Calculated properties

1. zinc-blende CuCl in F-43m: GW (G0W0 from PBE) theoretical minimum direct energy gap 1.282 eV [experiment: band gap = 3.43 eV (zincblende, 4.2 K, direct)]
2. C₆H₁₄N₂Te₁₀ in P1̄, uniaxial strain ∥ [100]: -2.4%: HISS+SOC theoretical minimum direct energy gap 1.533 eV
3. LiCo₂IO₆ in R3, -0.75% (101̄0) biaxial strain: BEEF-vdW theoretical minimum direct energy gap 0.652 eV
4. CH7P7O4 in Pc: optB86b-vdW theoretical minimum direct energy gap 1.386 eV
5. ordered Cd₀.₈₇₅Zn₀.₁₂₅S₀.₇₅Se₀.₂₅ in P3m1: DFT-HSE06 theoretical minimum direct energy gap 1.775 eV
6. TeSeO₄ in Ima2, -1.5% (100) biaxial strain: DD-r²SCANH theoretical minimum direct energy gap 4.825 eV
7. Mg₂Pb₂ZnSe₅ in Imm2: B3LYP theoretical minimum direct energy gap 2.338 eV
8. SiO2 in P6222, +2.4% uniaxial strain along [0001], other dimensions held: DFT-HSE06 theoretical minimum direct energy gap 7.520 eV, strain energy per atom 5.071 meV per atom, σ_uniaxial (tensile > 0) 4.979 GPa [experiment: unstrained SiO2 (P42/mnm): optical gap = 8.75 eV (single crystal, 290 K, optical absorption threshold)]
9. ordered Sr₀.₅Ca₀.₅O in R3̄m, (0001) biaxial strain, ε∥ = +2%, ε⊥ = 0: DFT-HSE06 theoretical minimum direct energy gap 5.204 eV, directionally averaged hole effective mass (harmonic mean) 0.928 m_0, strain energy per atom 9.012 meV per atom, half-trace of the in-plane stress tensor (compression negative) 4.554 GPa
10. Si3GeC2 in Cmc21, -0.5% uniaxial strain along [100]: DFT-r2SCAN theoretical minimum direct energy gap 1.721 eV
11. cobalt arsenide sulfide in P2₁3: GLLB-SC theoretical minimum direct energy gap 1.554 eV
12. beta-plumbous oxide, under uniaxial strain of +1.6% in the [001] direction, other dimensions fixed: r²SCAN+D3(BJ) theoretical minimum direct energy gap 2.725 eV [experiment: unstrained PbO (P4/nmm): smallest direct gap = 2.84 eV (300 K, optical absorption)]
13. thortveitite-type indium digermanate: PBE0-1/3 theoretical minimum direct energy gap 5.473 eV [experiment: band gap = 4.43 eV]
14. SrNbNO₂ in P4mm: revPBE0 theoretical minimum direct energy gap 4.372 eV, total-energy difference E − E_Ima2 8.700 meV per atom [experiment: SrNbNO2 (perovskite, I4/mcm): band gap = 1.8 eV (powder, UV-vis diffuse reflectance spectroscopy)]
15. Sr₄TaVN₂O₆ in Amm2: DFT-r2SCAN theoretical minimum direct energy gap 1.442 eV
16. C₅₀H₄₈N₆Se₂ in P1̄: HSE06+D3(BJ) theoretical minimum direct energy gap 1.413 eV, directionally averaged hole effective mass (harmonic mean) 2.457 m_0
17. Lu₂Sc₃Ga₂N₇ in I4mm: DFT-r2SCAN theoretical minimum direct energy gap 0.322 eV
18. Mg₅Hg₂Se₇ in R3m: DFT-HSE06 theoretical minimum direct energy gap 1.493 eV
19. NaO₂I in C2/c: AM05 theoretical minimum direct energy gap 0.758 eV
20. PtN₂O₂ in R3̄m: revTPSS theoretical minimum direct energy gap 2.411 eV
21. ordered PbS₀.₂₅Se₀.₂₅Te₀.₅ in P4/mmm: DFT-PBEsol (remark: doubtful: the gap is so narrow that the bands may be crossed or inverted) theoretical minimum direct energy gap 0.048 eV
22. S in Pnnm, +1.5% biaxial strain in the (001) plane: evGW0@r²SCAN theoretical minimum direct energy gap 4.128 eV
23. Mg₃Zn₃S₅Se in P1: mBJ theoretical minimum direct energy gap 4.111 eV
24. ScNbF₈ in Amm2: HSE06+D3 theoretical minimum direct energy gap 6.319 eV, median energy of optical transitions 12.25 eV
25. Li2AgAsI6 in R-3, at 2 GPa: DFT-r2SCAN theoretical minimum direct energy gap 2.187 eV
26. Ga₇P₆Sb in R3m: vdW-DF-cx (remark: doubtful: the gap is so narrow that the bands may be crossed or inverted) theoretical minimum direct energy gap 0.021 eV
27. CaMgTi4O10 in Amm2, +1% uniaxial strain along [001]: DFT-HSE06 theoretical minimum direct energy gap 4.693 eV, directionally averaged hole effective mass (harmonic mean) 2.066 m_0
28. CsNbO3 in R3m: MN15 theoretical minimum direct energy gap 6.852 eV
29. galena (lead monosulfide) in Fm3̄m, (110) biaxial strain, ε∥ = +1%, ε⊥ = 0: GW (G0W0 from PBE) theoretical minimum direct energy gap 0.828 eV [experiment: unstrained PbS (rocksalt, Fm-3m): smallest direct gap = 0.41 eV (300 K, direct)]
30. C₂Cl₄N₃P in Cmcm, (001) biaxial strain, ε∥ = +1%, ε⊥ = 0: SCAN+rVV10 theoretical minimum direct energy gap 4.174 eV
31. GeS2 in P42/nmc, +3% uniaxial strain along [001]: HSE06+D3 theoretical minimum direct energy gap 2.687 eV
32. C18H10Se4 in P-1, on the lattice of C18H10Te4: DFT-r2SCAN theoretical minimum direct energy gap 0.562 eV